InVO₄ (I4₁/a, no. 88); vdW-DF3-opt1 (remark: without LO-TO splitting); ω_max(Γ): 812 1/cm; vs experiment: InVO4 (Cmcm): highest zone-centre phonon = 918 cm⁻¹ (Raman)
PdNiGeSi (Pmc21); r²SCAN; electron-phonon coupling constant λ: 0.298; electron MFP at 300 K: 10.42 nm
CdSnBiSb (I2₁2₁2₁, no. 24); PET-OMAD-S (machine-learned potential); lowest zone-center optical phonon frequency (negative if imaginary): 23.41 1/cm
SnGeO₃ (R-3, no. 148); r2SCAN+rVV10; computed band-gap energy: 2.24 eV
ordered Rb₀.₅Na₀.₅IO₃ (Pm, no. 6); HSE06 (remark: without LO-TO splitting); ω_max(Γ): 839 1/cm
W2CrSe4Te2 (P3m1), -3.6% uniaxial strain along [0001]; r2SCAN+rVV10 (remark: not the ground state; doubtful); E_strain: 4.721 meV per atom; uniaxial stress (tension positive): -2.095 GPa
Ta₂Nb₂Ru (I4/mmm, no. 139); vdW-DF-C09; electronic density of states near the Fermi level (within about 0.4 eV): 0.642 states/eV per atom
MgLa₂TiO₆ (C2/m, no. 12); PBEsol (remark: without LO-TO splitting); ω_max(Γ): 716 1/cm; vs experiment: MgLa2TiO6 (P21/c): highest zone-centre phonon = 722.2 cm⁻¹ (powder, Raman)
CuSn4 (Ccce), -2% uniaxial strain along [010]; PET-MAD-S 1.6 (machine-learned potential) (remark: doubtful); mean atomic volume: 24.7 A^3/atom
Zr₂ReRh (P4/mmm, no. 123); GAM; mean atomic volume: 17.9 A^3/atom
Sc₂N (R-3m, no. 166); r²SCAN (remark: without LO-TO splitting); ω_max(Γ): 470 1/cm
Rb₂NaInBr₄ (P2/m, no. 10); r²SCAN; formation energy from the elements: -1.69 eV/atom